crystal, symmetry, system, experiment, functional, remark, average volume per atom [Å³/atom]
tetragonal NiCaO₂, "P4/mmm, #123", -, -, LDA, -, 10.7
cubic SnNiRe, "P4̄3m, #215", -, -, r2SCAN, -, 16.8
trigonal Al₂CuNiCo, "P3m1, #156", -, -, EAM (force field), -, 14.9
monoclinic AlBiO₃, "P2₁/m, #11", -, -, GAM, -, 14.2
Mg3Hg2STe4, R3m, +2% uniaxial strain along [1-100], -, PET-OMat-S (machine-learned potential), -, 33.3
orthorhombic Zn₆Mn, "Cmmm, #65", -, -, PBEsol, -, 14.5
tetragonal chromium phosphide, "I4₁md, #109", -, CrP (Pnma): volume 12.47 Å³/atom (diffraction), SevenNet-l3i5 (machine-learned potential), -, 12.0
Nb2Co2SiGe, P-4m2, -2.4% uniaxial strain along [001], -, MS-PBEl, -, 14.7
In4S2Se3Te, Pm, -, -, rev-vdW-DF2, -, 26.8
orthorhombic PtCo₃Fe₃Mn, "Pmm2, #25", -, -, r2SCAN, -, 12.3
Cu3TaS3Te, R3m, +2% uniaxial strain along [1-100], -, HSE06, -, 23.1
Fe6MnGe, P4/mmm, -, -, PBEsol, -, 11.1
Mn5Fe4Pd, P4/mmm, -, -, WC, -, 11.5
monoclinic AlGaBAs₃, "Cm, #8", -, -, MS0, -, 19.6
triclinic FeAuClBr₃, "P1, #1", -, -, HSE06+D3, -, 33.7
hexagonal Ni₅Fe, "P6̄2m, #189", -, -, r2SCAN, -, 10.7
triclinic C₆H₁₄N₂Te₁₀, "P1̄, #2", -, -, r²SCAN+D3(BJ), -, 17.7
trigonal Zn₃STe₂, "P3m1, #156", -, -, Stillinger-Weber (force field), -, 25.5
CaLaY2Te4, P2/m, +1.6% uniaxial strain along [001], -, rev-vdW-DF2, -, 31.1
hexagonal Sn₂Se₃Te, "P6̄m2, #187", -, -, r²SCAN+rVV10, -, 26.2
orthorhombic Cu₂Ag, "Cmcm, #63", -, -, EAM (force field), -, 14.0
orthorhombic Al₄Ni₂MoTi, "Pmm2, #25", -, -, PET-OMat-S (machine-learned potential), -, 14.1
YbIn2O4, C2/m, -, -, PBEsol, -, 14.4
monoclinic Fe₂SiGe, "P2₁, #4", -, -, r2SCAN, doubtful, 11.7
YAl2N3, Amm2, -, -, PET-OMAD-S (machine-learned potential), -, 12.4
tetragonal Pt₅Y₂P₂, "P4/mmm, #123", -, -, r2SCAN, -, 16.9
Pd4S, P-421c, -, -, SevenNet-l3i5 (machine-learned potential), -, 15.3
triclinic Nb₂TaSi₆, "P1, #1", -, -, r2SCAN, -, 14.5
YCoGa5, P4/mmm, +1.5% biaxial strain in the (001) plane, -, MACE-MPA-0 (machine-learned potential), -, 17.8
trigonal Ag₃YSb₂, "P3̄m1, #164", -, -, r2SCAN, -, 22.7
cubic Fe₄ReV, "F4̄3m, #216", "(001) biaxial strain, ε = -2%", -, PBEsol, -, 11.1
Ca3Sc2HfO9, P-3m1, -, -, PBEsol, -, 13.5